PbSiP$_2$ (space group R3m) by r2SCAN meta-GGA -> theoretical smallest direct gap 1.011 eV
Cs$_5$AuSb$_2$ (space group R$\bar{3}$m) by DFT (PBE) -> formation energy -0.46 eV per atom
HfCl4 (space group P2/c) by DFT (PBE) -> electron effective mass 2.59 electron masses
KFe3F10 (space group Pma2) by PBE+U -> volume 13.2 Å³ per atom
Ge2Sc2O5 (space group P-3m1) by rVV10 -> formation energy -2.34 eV per atom
Na$_2$SiO$_3$ (space group Cmc2$_1$), (010)-plane biaxial strain: +1% by DFT (PBEsol) -> volume 13.1 Å³ per atom; vs experiment: unstrained Na2SiO3 (Cmc21): volume 12.58 Å³/atom (diffraction)
SrNi$_2$B$_2$O$_6$ (space group I4/mcm) by PBE+U -> largest spin moment on one atom 1.770 μB
In$_2$GaAs$_3$ (space group Imm2) by DFT (PBE) -> longest distance from In to its first shell of neighbours 2.677 Å
AuCl (space group P6$_3$/mmc) by PET-OMat-S (machine-learned potential) -> lowest optical phonon at the zone centre (negative if imaginary) 13.32 cm⁻¹
WS$_2$, 2D sheet, biaxial in-plane strain ε = +1.6% by DFT (PBE) (remark: without LO-TO splitting) -> highest zone-center phonon 419 cm⁻¹
RuCo$_4$Si$_{10}$ (space group R$\bar{3}$m) by DFT (PBE) -> volume 13.3 Å³ per atom
Sb2Te3, sheet by DFT (PBE) (remark: without LO-TO splitting) -> highest zone-center phonon 170 cm⁻¹
Mo$_3$Ni (space group Pm$\bar{3}$m) by r2SCAN meta-GGA -> volume 14.3 Å³ per atom
Li$_2$TaNbS$_6$ (space group R3) by optB86b-vdW -> hole mass (harmonic mean over directions) 0.744 m_e
Fe$_3$C (space group Pnma), (001)-plane biaxial strain: -1.6% by DFT (PBEsol) -> volume 8.9 Å³ per atom; vs experiment: unstrained Fe3C (Pnma): volume 9.68 Å³/atom (180 K, diffraction)
GaAlP2 (space group Cm), -1.2% uniaxial strain along [010] by GFN1-xTB (tight binding) -> volume 21.8 Å³ per atom
PbGeP2 (space group P3m1), -3.6% biaxial strain in the (0001) plane by PBE+D3(BJ) -> energy relative to the unstrained cell 24.74 meV/atom, mean in-plane stress, positive in tension -4.245 GPa
Ba2TiSnO6 (space group P4/mmm) by rVV10 -> volume 13.9 Å³ per atom
InTe (space group P63/mmc), on the lattice of InSe by DFT-LDA (remark: doubtful: the gap is so narrow that the bands may be crossed or inverted) -> theoretical band gap 0.04 eV; vs experiment: unstrained InTe (I4/mcm): band gap 0.22 eV (polycrystal, optical absorption)
ordered W$_{0.25}$Mo$_{0.75}$S$_2$ (space group Pmm2), +3% (010) biaxial strain, out-of-plane dimension fixed by r²SCAN+rVV10 -> mean distance to the nearest neighbour 2.427 Å, shortest distance from Mo to its first shell of neighbours 2.429 Å, longest distance from Mo to its first shell of neighbours 2.440 Å
Cu$_3$Co$_2$Ni (space group P4/mmm) by EAM (force field) -> elastic constant C44 98.51 GPa
In$_3$Al$_3$PSb$_5$ (space group Pm) by PBE+D4 (remark: doubtful: it includes the strain energy of another functional's geometry) -> formation energy -0.08 eV per atom
TiTaC2 (space group P4/mmm) by SCAN (remark: doubtful: it includes the strain energy of another functional's geometry) -> formation energy -0.89 eV per atom
alpha-cristobalite SiO$_2$, -0.5% strain applied along the [001] axis by DFT (PBE) -> theoretical smallest direct gap 5.507 eV; vs experiment: unstrained SiO2 (P42/mnm): optical gap 8.75 eV (single crystal, 290 K, optical absorption threshold)